DFT results

Fe2OBr4 (space group No. 12) by r2SCAN+U+rVV10 -> density 4.32 g/cm³, energy above competing phases 78 meV/atom
Na4Ga3As3O2 (space group No. 156), without spin polarization by r2SCAN meta-GGA -> volume 19 Å³ per atom
cubic KCaCl3 by r2SCAN+rVV10 -> density 2.05 g/cm³, cohesive energy 3.98 eV/atom; vs expt.: KCaCl3 (chlorocalcite, Pnma): density = 2.155 g/cm³ (X-ray cell)
Sc2FeSi2 (space group C2/m), double counting: fixed, kelvin: 600 by PBEsol+DMFT at 600 K with a fixed double counting, paramagnetic -> paramagnet's gap by DMFT 0.0 eV, mass enhancement by DMFT 1.2, electronic heat capacity coefficient γ by DMFT, per formula unit 10.9 mJ/(mol K²), paramagnet's largest lasting local moment along one axis by DMFT 0.4 μB, largest instantaneous local moment along one axis by DMFT 1.79 μB
Sr2NiRuO6 (space group No. 87) by r2SCAN meta-GGA -> formation energy -2.0 eV per atom
paraelectric Sn2P2S6 by r2SCAN+rVV10 -> volume 23 Å³ per atom; vs expt.: volume = 22.66 Å³/atom (diffraction)
BiTeI (space group No. 62) by mBJ -> calculated excess of the least direct gap over the band gap in mBJ 0.05 eV
CaCu2Ga (space group No. 194) by r2SCAN meta-GGA -> calculated band gap 0.0 eV
Lu2Pd2ZnGa (space group No. 189) by r2SCAN meta-GGA -> volume 19 Å³ per atom
InVO4 (space group Cmcm) by DFT (PBE) -> formation energy -2.1 eV per atom
Co2O3 (space group C2/m) by r2SCAN+U+rVV10 -> volume 10 Å³ per atom
TlLaO3 (space group No. 11) by HSE06 hybrid DFT -> calculated least direct gap 2.54 eV, density 8.28 g/cm³
Li3Cr4O8 (space group No. 166) by r2SCAN+U -> largest atomic moment 2.39 μB, magnetisation 0.00 T, lead of parallel spins over the best other order -11 meV per magnetic atom
LiMnWCl6 (space group No. 5) by r2SCAN+U -> volume 24 Å³ per atom
SrCrO2 (space group No. 63), start: r²SCAN by DFT (r2SCAN) -> band gap of the r2SCAN run from which G0W0 starts 1.53 eV
AuIrS2 (space group No. 166) by vdW-DF3-opt2 -> density 9.78 g/cm³, energy above competing phases 17 meV/atom